DFT (r2SCAN) gives orthorhombic Hf₃BiN in Cmcm (ISPIN = 1) a volume per atom of 18.7 Å³/atom.
hybrid DFT (HSE06) predicts that tetragonal NaMn₄O₈ in P4₂/m has a maximum magnetic moment on an individual atom of 3.25 Bohr magnetons, a μ0M of 0.00 T and an energetic preference for ferromagnetism over the lowest-lying alternative ordering of -27 meV per magnetic atom.
DFT (r2SCAN) predicts that ScTe in P63/mmc (no spin) has a K0 of 67 GPa.
DFT (r2SCAN) predicts that rhombohedral La₂Ni₁₁Sn₆ in R3̄m has a formation energy from the elements of -0.19 eV atom⁻¹.
DFT (PBE) gives V3AsN in Cmcm a magnetic moment of 0.00 μB per atom.
r2SCAN+rVV10 gives Li2MgSiS4 in Pmn21 a density of 2.03 g/cm³, a ΔE vs. competing phases of -1 meV per atom and a cohesive energy per atom of 4.11 eV atom⁻¹.
As measured, NaPr2IrO6 (P21/c) has a volume of 13.03 Å³/atom (diffraction). DFT (r2SCAN) predicts that NaPr2IrO6 in P21/c has a volume per atom of 13.2 Å³/atom.
r2SCAN+U predicts that tetragonal TaMoCl₇ in P4₂/mmc has a volume per atom of 28.5 Å³/atom.
DFT (r2SCAN) predicts that Pb2La2O7 in Imma has a formation energy from the elements of -2.26 eV atom⁻¹.
DFT (PBE) predicts that BeZrF6 in Fm-3m has a calculated lowest direct bandgap of 6.43 eV.
r2SCAN+D4 gives tetragonal Pt₂SeI₂ in I4̄m2 a density of 8.50 g/cm³ and a ΔE vs. competing phases of 68 meV per atom.
DFT (PBEsol) gives trigonal Ag₅Pb₂O₆ in P3̄1m a density of 8.95 g/cm³ and a total DOS at the Fermi energy of 0.11 per eV per atom.
the Hubbard-I limit (on PBEsol, with multiplets scaled to measurement) predicts that tetragonal EuHCl in P4/nmm has a f-ion oxidation state (Hubbard-I) of 2.
Experimentally, TlInS2 (P63/mmc) has a volume of 23.43 Å³/atom (diffraction). DFT (r2SCAN) predicts that tetragonal TlInS₂ in I4̄m2 has a volume per atom of 26.3 Å³/atom.
r2SCAN+rVV10 predicts that MoI2Cl in Amm2 has a volume per atom of 32.6 Å³/atom.
hybrid DFT (HSE06) gives monoclinic K₂ZnBr₄ in P2₁ a calculated band gap of 5.04 eV.